First-principles data

PBEsol gives Ba2AlTaO6 [Fm-3m] (at 8 GPa) a calculated VBM–CBM gap of 3.7 eV. PBEsol predicts that PtNiCuAl3 [P4mm] (remark: without LO-TO splitting) has a highest-frequency Γ mode without LO–TO splitting of 368 1/cm. PET-OMAD-S (machine-learned potential) gives cubic TiTaMo2 [F-43m] a K0 of 196 GPa. r²SCAN gives monoclinic La3Tl3S3TeSe2 [Cm] a hole conductivity effective mass (directional harmonic mean) of 0.436 m0, a maximum phonon frequency at Γ (simulation cell) of 222.8 1/cm and a ΔH_mix relative to LaTlSSe (R3m) and LaTlSTe (R3m) of 2.523 meV per atom. PET-OMAD-S (machine-learned potential) gives tetragonal SrPtAl2Si [I4mm] a formation energy per atom of -0.8 eV per atom. r²SCAN predicts that D022 NbAl3 has a near-Fermi-level density of states (DOS, window half-width ≈ 0.2 eV) of 0.147 states/eV per atom and an average band velocity magnitude at EF of 2.995 10⁵ m/s. PBEsol+DMFT predicts that orthorhombic TaNbMn [Ima2] has a largest long-lived d-shell local moment in the paramagnetic state of 0.461 μ_B, an instantaneous d-shell moment (maximum over sites) of 2.032 μ_B and a mass enhancement m*/m of 1.285. LDA gives rhombohedral HfSn2S6 [R-3] (at 1 GPa) a calculated direct gap Eg,dir of 0.776 eV. PBEsol on HSE06 bands+SOC gives KBeSb [P63/mmc] (remark: doubtful) a directionally averaged electron mobility at 300 K of 81.51 cm²/Vs, a basal-plane component of the electron mobility tensor at 300 K of 99.52 cm²/Vs, a 300 K electron mobility along the crystallographic c-axis of 45.50 cm²/Vs, a 300 K hole mobility μp, avg. over crystal directions of 124.3 cm²/Vs, a μh in the basal plane at 300 K of 180.8 cm²/Vs and a hole mobility along the c axis at 300 K of 11.33 cm²/Vs. HSE06 predicts that hexagonal close-packed Al has a near-Fermi-level density of states (DOS, window half-width ≈ 0.2 eV) of 0.361 states/eV per atom and an average band velocity magnitude at EF of 16.51 10⁵ m/s. LDA gives cubic Hf2LiGa [Fm-3m] a calculated VBM–CBM gap of 0.0 eV. GFN1-xTB (tight binding) gives cubic MoIr7 [Fm-3m] a lowest q = 0 optical phonon frequency ν_opt (minus sign if imaginary) of 51.12 1/cm. vdW-DF-C09 predicts that tetragonal AgGaGeSe4 [I-4] (+2.4% uniaxial strain along [100]) has a volume per atom of 25 Å3/atom. In experiments on unstrained CoFe (CsCl type (B2), Pm-3m), the saturation moment per atom is 2.35 μB (atomically ordered). r²SCAN predicts that CsCl-type CoFe (-2% biaxial strain in the (111) plane) has a magnetic moment per atom of 2.4 μB/atom. HSE06 predicts that tetragonal Zr6WPt [I4/mmm] (at 1.5 GPa) has a near-Fermi-level density of states (DOS, window half-width ≈ 0.2 eV) of 0.770 states/eV per atom. HSE06 predicts that tetragonal Ca2CuZnO4 [P4/mmm] has a calculated VBM–CBM gap of 0.0 eV. PBEsol gives tetragonal Cu3AgCl4 [I-42m] (-0.8% biaxial strain in the (001) plane) an elastic strain energy of 0.201 meV per atom and an average in-plane stress (σxx + σyy)/2 (tensile > 0) of -0.201 GPa. When PbSe0.5Te0.5 (alloy, Fm-3m) is measured, the band gap is 0.3 eV (300 K, optical gap). HSE06 gives Pb2SeTe [I-42d] a calculated VBM–CBM gap of 1.0 eV. LDA predicts that BaAu2Si2 [Fmmm] has a near-Fermi-level density of states (DOS, window half-width ≈ 0.4 eV) of 0.389 states/eV per atom. LDA predicts that MnAl [Pm-3m] (+0.8% biaxial strain in the (110) plane) has a lowest q = 0 optical phonon frequency ν_opt (minus sign if imaginary) of 337.2 1/cm. HSE06 predicts that orthorhombic ScRh2Si2 [Fmmm] has a calculated VBM–CBM gap of 0.0 eV. PBEsol predicts that tetragonal BeAg2TiSe4 [I-4] (remark: doubtful) has a hole conductivity effective mass (directional harmonic mean) of 1.103 m0. PBEsol gives orthorhombic CsRb2MgBr5 [Immm] a shear modulus (VRH average) of 7.57 GPa, an E_VRH of 19.69 GPa, a ν_VRH of 0.300, a polycrystalline P-wave velocity of 2.668 km/s and a polycrystalline transverse sound velocity of 1.426 km/s. PBEsol predicts that orthorhombic ordered Sc2Se2.5S0.5 [Fdd2] has a density of 4.436 g/cm³, an average nearest-neighbor distance ⟨dNN⟩ of 2.614 Å, a unit-cell edge length a of 10.51 Å, a b of 22.66 Å, a c-axis lattice parameter of 7.628 Å and a mean S–neighbor distance (4 nearest neighbors) of 2.565 Å. r²SCAN predicts that tetragonal CaMgSe2 [P4/mmm] has a unit-cell edge length a of 4.053 Å, a c-axis lattice parameter of 5.736 Å, a density of 3.917 g/cm³ and an average nearest-neighbor distance ⟨dNN⟩ of 2.866 Å. PBE0 predicts that AlB2P2As [Imm2] has a calculated VBM–CBM gap of 1.7 eV. r²SCAN+SOC gives trigonal La3C2 [P-3m1] a volume per atom of 26 Å3/atom. HSE06 gives orthorhombic Zr2NbRuN4 [Pmm2] a volume per atom of 11 Å3/atom. HSE06 gives monoclinic Ca3Sn2PbSe6 [C2/m] (remark: doubtful: the gap is so narrow that the bands may be inverted) a hole conductivity effective mass (directional harmonic mean) of 0.056 m0. LDA predicts that trigonal B3P2N [P3m1] has a volume per atom of 10 Å3/atom. rVV10 gives orthorhombic RuNO2F6 [Cmmm] a volume per atom of 13 Å3/atom. HSE06+D3(BJ) gives SnGe2S5Te [P1] (on the lattice of Hf2SnS5Te) a calculated direct gap Eg,dir of 1.107 eV.